Computed values

Within r2SCAN meta-GGA, Na3GaAs2 in Ibam, no. 72 is found to have a cell volume per atom of 24.4 Å³ per atom.

Zr5TiO12 in Pc, no. 7 was studied in r2SCAN+rVV10, where its cell volume per atom equals 11.5 Å³ per atom.

Pt6InAl in P4/mmm was studied in r2SCAN+rVV10, where its cell volume per atom equals 15.3 Å³ per atom.

Within r2SCAN meta-GGA, LuThSi2 in C2/c, no. 15 is found to have a cell volume per atom of 22.3 Å³ per atom.

Mg2BeAsCl3 in P-3m1, no. 164 was studied in r2SCAN meta-GGA, where its cell volume per atom equals 20.8 Å³ per atom.

Pt3Sb2 in Ibam (no spin) was studied in r2SCAN meta-GGA, where its cell volume per atom equals 19.3 Å³ per atom.

Ba4TiBi4 in C2/c, no. 15 was studied in r2SCAN+rVV10, where its cell volume per atom equals 41.8 Å³ per atom.

Sr3PtSe2 in Cmcm, no. 63 was studied in r2SCAN+rVV10, where its cell volume per atom equals 29.1 Å³ per atom.

Within r2SCAN meta-GGA, Ag15Pd2Ir15S32 in P2/m, no. 10 is found to have a cell volume per atom of 19.5 Å³ per atom.

palmierite-type Ba3Nb2O8 in R-3m was studied in DFT (PBEsol), where its cell volume per atom equals 17.0 Å³ per atom. Experiment gives Ba3Nb2O8 (R-3m) a volume of 17.29 Å³/atom (diffraction).

Ge3Sb2Se6 in C2/m, no. 12 was studied in r2SCAN+D4, where its cell volume per atom equals 26.1 Å³ per atom.

Nb2O5 in P41212 was studied in r2SCAN meta-GGA, where its cell volume per atom equals 14.0 Å³ per atom. In the lab, Nb2O5 (C2/c) shows a volume of 11.91 Å³/atom (diffraction).

Within HSE06 hybrid DFT, In7Ga24IrO48 in P1, no. 1 is found to have a cell volume per atom of 11.3 Å³ per atom.

Within r2SCAN meta-GGA, platinum digermanide in Fm-3m, no. 225 is found to have a cell volume per atom of 18.1 Å³ per atom. In the lab, PtGe2 (Pnnm) shows a volume of 17.39 Å³/atom (diffraction).

Within r2SCAN+rVV10, Li2PbGeTe4 in I-42m, no. 121 is found to have a cell volume per atom of 29.3 Å³ per atom.

Within HSE06 hybrid DFT, cesium lead trifluoride in Cmcm, no. 63 is found to have a cell volume per atom of 24.3 Å³ per atom. As measured, CsPbF3 (Pm-3m) has a volume of 21.77 Å³/atom (diffraction).